{"formula": "BaPBiO6", "sg": "P312, No. 149", "case": "on the lattice of BaVBiO6", "xc": "PBEsol+U", "computed Eg (direct) [eV]": 0.844}
{"formula": "Ga3Sr3Ge2SbO14", "sg": "P321, No. 150", "case": "+3% biaxial strain in the (0001) plane", "xc": "r²SCAN", "cell volume per atom [Å³ per atom]": 14.1}
{"formula": "FeSi", "sg": "Pm-3m", "xc": "LDA", "remark": "without LO-TO splitting", "ω_max(Γ) [1/cm]": 332, "experiment": "FeSi (cubic B20, P213): highest zone-centre phonon = 454 cm⁻¹ (single crystal, 4 K, far-infrared reflectivity)"}
{"formula": "CaYC4", "sg": "Cmmm", "case": "+3% uniaxial strain along [001]", "xc": "HSE06", "DOS within ~0.2 eV of EF [states/eV per atom]": 0.133, "elastic strain energy [meV atom⁻¹]": 5.345, "stress along the uniaxial loading direction (positive for tension) [GPa]": 3.854}
{"formula": "V2TaN", "sg": "C2/m, No. 12", "xc": "PBEsol", "formation energy per atom [eV atom⁻¹]": -0.83}
{"formula": "BiSrAsO6", "sg": "P312, No. 149", "xc": "PBEsol", "mean electronic dielectric constant ε∞": 4.219, "n_avg (long-wavelength limit, mean over directions)": 2.054, "double refraction (ne − no)": -0.367}
{"formula": "Ga2ZnPdSr", "sg": "I-4m2, No. 119", "xc": "r²SCAN+SOC", "DOS within ~0.2 eV of EF [states/eV per atom]": 0.451}
{"formula": "B1 CdS", "case": "-1% biaxial strain in the (110) plane", "xc": "HSE06", "lowest ω_opt(Γ) (< 0 if imaginary) [1/cm]": 125.8}
{"formula": "HgCd3SeTe3", "sg": "R3m, No. 160", "xc": "r²SCAN", "reciprocal of the direction-averaged inverse hole effective mass [m0]": 0.131}
{"formula": "CdPb2Se2Te", "sg": "P-3m1, No. 164", "xc": "WC", "electron effective mass [m0]": 0.21}
{"formula": "Al4PAsSb2", "sg": "Pmm2, No. 25", "xc": "r²SCAN", "cell volume per atom [Å³ per atom]": 25.3}
{"formula": "BiSbTe2Br2", "sg": "Pm", "case": "on the lattice of BiSbTe2I2", "xc": "HSE06+D3", "mean nearest-neighbour distance [Å]": 2.953, "average of the 3 shortest interatomic distances from the Br site [Å]": 3.076}
{"formula": "Fr2MgZnI6", "sg": "P-3m1", "xc": "PET-MAD-S 1.6 (machine-learned potential)", "cell volume per atom [Å³ per atom]": 41.1}
{"formula": "Au2RuV", "sg": "P4/mmm, No. 123", "xc": "PBEsol", "cell volume per atom [Å³ per atom]": 15.0}
{"formula": "AlNi4Ta2Ge5", "sg": "I4/mmm, No. 139", "xc": "PBEsol", "remark": "doubtful: the cell and its end members may not have kept one structure", "mixing enthalpy with respect to P4/mmm TaNi2Al3 and P4/mmm TaNi2Ge3 [meV atom⁻¹]": -15.95}
{"formula": "Cu3Au-type Pt3V", "xc": "SevenNet-0 (machine-learned potential)", "cell volume per atom [Å³ per atom]": 15.1, "experiment": "volume = 14.49 Å³/atom (diffraction)"}